| compound | space group | system | functional | result | measured |
|---|---|---|---|---|---|
| CdSnSiO₅ | C2/c, No. 15 | -2.4% axial strain in the [001] direction | r²SCAN+SOC | cell volume per atom 12 Å³/atom | - |
| ordered Hg₀.₄Zn₀.₆S₀.₄Se₀.₆ | R3m, No. 160 | - | PET-OMAD-S (machine-learned potential) | Hill-averaged shear modulus G_H 21.41 GPa; Hill Young's modulus E_H 57.41 GPa; elastic tensor component C11 89.63 GPa; elastic tensor component C12 42.00 GPa; elastic tensor component C13 42.01 GPa; elastic tensor component C33 111.6 GPa | - |
| Ta₂NbIr | Ama2, No. 40 | - | r2SCAN | unit-cell parameter a 5.160 Å; unit-cell edge length b 7.263 Å; unit cell dimension c 7.262 Å; theoretical density 15.79 g/cc; average nearest-neighbour interatomic distance 2.642 Å | - |
| CaMg₃Ta₂N₆ | P1, No. 1 | - | PBEsol | directionally averaged hole effective mass (harmonic mean) 2.038 mₑ; Hill-averaged shear modulus G_H 44.53 GPa; Hill Young's modulus E_H 118.2 GPa; Poisson's ratio (Voigt–Reuss–Hill average) 0.328; polycrystalline P-wave velocity 5.576 km/s | - |
| In₄Co₄BiSb₃ | P-43m, No. 215 | under uniaxial strain of +2% in the [110] direction, other dimensions fixed | PET-OMat-S (machine-learned potential) | strain energy E_s 3.136 meV per atom; tension-positive uniaxial stress 2.411 GPa | - |
| LiZrSe₂ | P-3m1, No. 164 | -0.75% axial strain in the [0001] direction | r2SCAN | cell volume per atom 20 Å³/atom | - |
| half-Heusler NbCoSn | - | - | LDA | cell volume per atom 17 Å³/atom | volume = 17.57 Å³/atom (diffraction) |
| Pb2CdSnTe4 | P2/m | - | r2SCAN | cell volume per atom 32 Å³/atom | - |
| InBi3Ta4O16 | P1 | - | PBEsol | maximum phonon frequency at Γ (simulation cell) 879.4 cm⁻¹ | - |
| Lu4N3 | I4/mmm | on the lattice of Y4N3 | r2SCAN | density of states within about 0.2 eV of the Fermi energy 0.338 states/eV per atom | - |
| YAuS2 | P2/m | - | r2SCAN | mean bond length between the Au site and its 4 nearest neighbours 2.598 Å | - |
| KC₂S₂ | I4/mmm, No. 139 | - | optB88-vdW | lowest zone-center optical phonon frequency (negative if imaginary) 55.63 cm⁻¹ | - |
| full-Heusler TiNi₂In | - | - | LAK | E_form -0.3 eV/atom | formation enthalpy = -114 kJ/mol (by high-temperature direct reaction calorimetry) |
| antifluorite Li2Te | Fm-3m | -1.5% biaxial strain in the (001) plane, other dimensions held | LC-ωPBE | calculated energy gap 7.2 eV | - |
| Au₃Cu | P4/mmm, No. 123 | - | PBEsol | ρ(300 K) 3 micro-ohm cm | Au3Cu (disordered fcc (A1), Fm-3m): resistivity = 2.3 μΩ cm (298 K, phonon part only, residual resistivity subtracted) |
| Mn₄AlC | I422, No. 97 | - | HSE06 | calculated energy gap 0.0 eV | - |